crystal; symmetry; system; measured; theory; antiferromagnetic ordering temperature T_N from linear-response exchange parameters [K]
Fe2VSi; Fm-3m; transition: Néel; Néel temperature 34 K (L2_1 Heusler, lower of two antiferromagnetic transitions (T_N2), sample dependent); PBE linear response, Monte Carlo; 149
CsRbNi2I6; P63/mmc; transition: Néel; -; r²SCAN linear response, Monte Carlo; 235
CrFeBi2O6; Pc, #7; -; -; r²SCAN linear response, Monte Carlo; 342
Fe4PrLa3O12; Pm, #6; -; -; r²SCAN linear response, Monte Carlo; 658
Os2SrO6; R32, #155; -; -; r²SCAN linear response, Monte Carlo; 821
K2CoPdF6; P4/m; transition: Néel; -; PBE+U linear response, Monte Carlo; 351
cubic perovskite NiAgF3; -; transition: Néel; -; r²SCAN linear response, Monte Carlo; 320
FeKS2; C2/c, #15; transition: Néel; Néel temperature 250 K (by neutron diffraction and heat capacity); r²SCAN linear response, Monte Carlo; 310
CoNa2S2; P-4m2, #115; -; -; r²SCAN linear response, Monte Carlo; 179
TcWLi2O6; R3, #146; transition: Néel; -; r²SCAN linear response, Monte Carlo; 83
OsLiBrF5; P4/n, #85; transition: Néel; -; r²SCAN linear response, Monte Carlo; 44
Cs2Fe2O3Se; R32; transition: Néel; -; r²SCAN linear response, Monte Carlo; 1132
cubic perovskite NiKF3; -; transition: Néel; Néel temperature 246.55 K; PBE+U linear response, Monte Carlo; 194
Ni4MnO5; R-3m; transition: Néel; -; PBE+U linear response, Monte Carlo; 277
CoNi2K2F9; P3m1, #156; transition: Néel; -; r²SCAN+U linear response, Monte Carlo; 286
FeNi2LiO4; I4/mmm, #139; transition: Néel; -; r²SCAN linear response, Monte Carlo; 325
Ru2Ba2O7; C2, #5; transition: Néel; -; r²SCAN linear response, Monte Carlo; 337
CsFeO2; P212121; -; -; r²SCAN linear response, Monte Carlo; 1057
Ba2HfReO6; P4/mmm; transition: Néel; -; r²SCAN linear response, Monte Carlo; 553
RbAgPd2F6; Pmn21; transition: Néel; -; r²SCAN linear response, Monte Carlo; 592